GGA-PBEsol predicts that GeSi9C2 (Pm) (uniaxial [100] strain of +2%) has a unit-cell parameter a of 6.396 Å, a unit cell dimension b of 3.520 Å, a lattice parameter c of 8.743 Å, a crystal density of 2.948 g/cc, an average nearest-neighbor distance ⟨dNN⟩ of 2.091 Å and a shortest C nearest-neighbour distance of 1.916 Å.
When Sn2OF2 (C2/m) is measured, a = 9.296, b = 8.076, c = 5.074 Å (diffraction structure determination, on the paper's own axes) and the density is 5.11 g/cm³ (single crystal, measured density). r²SCAN+rVV10 predicts that Sn2OF2 (C2/m) has a unit-cell parameter a of 9.181 Å, a unit cell dimension b of 7.816 Å, a lattice parameter c of 5.031 Å, a crystal density of 5.409 g/cc, an average nearest-neighbor distance ⟨dNN⟩ of 2.109 Å and an angle between the a and c axes of the conventional cell of 97.63 degrees.
GGA-PBEsol predicts that W6AlSiC4 (P-6m2) has a unit-cell parameter a of 3.063 Å, a lattice parameter c of 17.87 Å, a crystal density of 13.79 g/cc and an average nearest-neighbor distance ⟨dNN⟩ of 2.218 Å.
r²SCAN predicts that Ba3Ti2SnO9 (Cmmm) (uniaxial [100] strain of +2.4%) has a unit-cell parameter a of 5.845 Å, a unit cell dimension b of 17.06 Å, a lattice parameter c of 4.021 Å, a crystal density of 6.379 g/cc, an average nearest-neighbor distance ⟨dNN⟩ of 2.160 Å and a shortest Ba nearest-neighbour distance of 2.764 Å.
GGA-PBEsol predicts that Ti4CN3 (R-3m) (+0.75% biaxial strain in the (0001) plane) has a unit-cell parameter a of 3.012 Å, a lattice parameter c of 29.17 Å, a crystal density of 5.336 g/cc, an average nearest-neighbor distance ⟨dNN⟩ of 2.116 Å, a shortest Ti nearest-neighbour distance of 2.111 Å and a maximum first-shell Ti–neighbour separation r_max of 2.141 Å.
Measurements on Eu2GeS4 (P21) find a = 6.639, b = 6.674, c = 8.146 Å (single crystal, 298 K, single-crystal X-ray diffraction, on the paper's own axes). PBE+U gives Eu2GeS4 (P21) a unit-cell parameter a of 6.736 Å, a unit cell dimension b of 6.888 Å, a lattice parameter c of 8.154 Å and an angle between the a and c axes of the conventional cell of 107.9 degrees.
PBE+U gives Na4MgNi3F12 (Cmmm) a unit-cell parameter a of 7.945 Å, a unit cell dimension b of 15.89 Å and a lattice parameter c of 3.979 Å.
In the lab, Sn3N4 (γ, spinel, Fd-3m) shows a density of 7.42 g/cm³. GGA-PBE predicts that Sn3N4 (I-43d) has a unit-cell parameter a of 7.538 Å, a crystal density of 6.391 g/cc, an average nearest-neighbor distance ⟨dNN⟩ of 2.075 Å and a closest interatomic contact involving tin of 2.075 Å.
PBE+U predicts that Ba5MoV4O15 (Cmmm) has a unit-cell parameter a of 5.732 Å, a unit cell dimension b of 28.60 Å and a lattice parameter c of 4.006 Å.
PBE+U gives GdMoO4F (P2_1/c) a unit-cell parameter a of 5.309 Å, a unit cell dimension b of 12.54 Å, a lattice parameter c of 6.813 Å and an angle between the a and c axes of the conventional cell of 113.0 degrees.
GGA-PBEsol predicts that In2GaAlO6 (R3) (under 6 GPa pressure) has a unit-cell parameter a of 5.134 Å, a lattice parameter c of 13.87 Å, a crystal density of 6.643 g/cc, an average nearest-neighbor distance ⟨dNN⟩ of 1.944 Å, a shortest In nearest-neighbour distance of 2.083 Å and a maximum first-shell In–neighbour separation r_max of 2.274 Å.
GGA-PBEsol gives CdHfAs2O8 (I-4m2) (under biaxial strain of -2.4% in the (001) plane) a unit-cell parameter a of 6.716 Å, a lattice parameter c of 6.270 Å, a crystal density of 6.679 g/cc, an average nearest-neighbor distance ⟨dNN⟩ of 1.777 Å, a shortest O nearest-neighbour distance of 1.701 Å and a maximum first-shell O–neighbour separation r_max of 1.708 Å.
GGA-PBEsol gives Ba2InNbO6 (P4/mmm) (+3% biaxial strain in the (001) plane) a unit-cell parameter a of 4.245 Å, a lattice parameter c of 8.227 Å, a crystal density of 6.479 g/cc, an average nearest-neighbor distance ⟨dNN⟩ of 2.203 Å, a shortest Ba nearest-neighbour distance of 2.853 Å and a maximum first-shell Ba–neighbour separation r_max of 3.062 Å.
GGA-PBEsol predicts that MgCd2ZnS4 (P3m1) (under biaxial strain of +1.5% in the (0001) plane) has a unit-cell parameter a of 4.059 Å, a lattice parameter c of 13.00 Å, a crystal density of 3.962 g/cc, an average nearest-neighbor distance ⟨dNN⟩ of 2.430 Å, a shortest S nearest-neighbour distance of 2.324 Å and a maximum first-shell S–neighbour separation r_max of 2.529 Å.
DFT-LDA predicts that Cu2SSe (P3m1) has a unit-cell parameter a of 3.786 Å, a lattice parameter c of 16.65 Å, a crystal density of 5.742 g/cc and an average nearest-neighbor distance ⟨dNN⟩ of 2.245 Å.
r²SCAN gives CdZn2Se3 (P3m1) a unit-cell parameter a of 4.097 Å, a lattice parameter c of 20.38 Å, a crystal density of 5.381 g/cc, an average nearest-neighbor distance ⟨dNN⟩ of 2.484 Å, a shortest Cd nearest-neighbour distance of 2.602 Å and a maximum first-shell Cd–neighbour separation r_max of 2.642 Å.
GGA-PBEsol gives HfSiC2 (P63mc) a unit-cell parameter a of 3.342 Å, a lattice parameter c of 10.73 Å, a crystal density of 7.379 g/cc, an average nearest-neighbor distance ⟨dNN⟩ of 1.945 Å, a shortest Hf nearest-neighbour distance of 2.075 Å and a maximum first-shell Hf–neighbour separation r_max of 2.226 Å.
Measurements on VCoSi (Pnma) find a = 5.954, b = 3.596, c = 6.856 Å (293 K, diffraction, on the paper's own axes). GGA-PBE predicts that VCoSi (Pnma) (under biaxial strain of +1% in the (001) plane) has a unit-cell parameter a of 6.017 Å, a unit cell dimension b of 3.587 Å, a lattice parameter c of 6.776 Å, a crystal density of 6.266 g/cc, an average nearest-neighbor distance ⟨dNN⟩ of 2.340 Å and a shortest Co nearest-neighbour distance of 2.250 Å.
Experiment gives CaZrO3 (Pm-3m) at ambient pressure a = 4.02 Å (diffraction). Experiment gives CaZrO3 (perovskite type, Pnma) at ambient pressure a density of 4.621 g/cm³ (X-ray cell volume). r²SCAN predicts that cubic CaZrO3 (Pm-3m) (at 3 GPa) has a unit-cell parameter a of 4.088 Å, a crystal density of 4.357 g/cc, an average nearest-neighbor distance ⟨dNN⟩ of 2.214 Å, a shortest Zr nearest-neighbour distance of 2.044 Å, a maximum first-shell Zr–neighbour separation r_max of 2.044 Å and a volumetric change of -1.702 %.
DFT-LDA predicts that BeMg3Hg3S7 (R3m) (under biaxial strain of +1% in the (0001) plane) has a unit-cell parameter a of 3.985 Å, a lattice parameter c of 67.92 Å, a crystal density of 4.843 g/cc, an average nearest-neighbor distance ⟨dNN⟩ of 2.381 Å, a shortest S nearest-neighbour distance of 2.055 Å and a maximum first-shell S–neighbour separation r_max of 2.510 Å.
Experimentally, unstrained GeTe (R3m) has a = 4.16, c = 10.677 Å (powder XRD) and a density of 6.19 g/cm³ (298 K). GGA-PBE predicts that alpha-GeTe (R3m) (under biaxial strain of +0.75% in the (0001) plane) has a unit-cell parameter a of 4.258 Å, a lattice parameter c of 10.84 Å, a crystal density of 5.858 g/cc, an average nearest-neighbor distance ⟨dNN⟩ of 2.862 Å, a shortest Te nearest-neighbour distance of 2.862 Å and a maximum first-shell Te–neighbour separation r_max of 2.862 Å.
r²SCAN predicts that HfZrTi2Si8 (Amm2) (under biaxial strain of +2% in the (001) plane) has a unit-cell parameter a of 7.362 Å, a unit cell dimension b of 3.670 Å, a lattice parameter c of 13.96 Å, a crystal density of 5.194 g/cc, an average nearest-neighbor distance ⟨dNN⟩ of 2.563 Å and a shortest Ti nearest-neighbour distance of 2.653 Å.
PBE+D3(BJ) gives HfSnS2Se2 (P3m1) (under biaxial strain of -4.5% in the (0001) plane) a unit-cell parameter a of 3.536 Å, a lattice parameter c of 12.26 Å, a crystal density of 6.496 g/cc, an average nearest-neighbor distance ⟨dNN⟩ of 2.568 Å, a shortest Se nearest-neighbour distance of 2.647 Å and a maximum first-shell Se–neighbour separation r_max of 2.648 Å.
As measured, Sb (R-3m) has a = 4.307, c = 11.273 Å (trigonal) and a density of 6.684 g/cm³ (metallic, hexagonal). GGA-PBEsol predicts that rhombohedral Sb (R-3m) has a unit-cell parameter a of 4.327 Å, a lattice parameter c of 11.05 Å, a crystal density of 6.770 g/cc, an average nearest-neighbor distance ⟨dNN⟩ of 2.931 Å, a shortest Sb nearest-neighbour distance of 2.931 Å and a maximum first-shell Sb–neighbour separation r_max of 3.297 Å.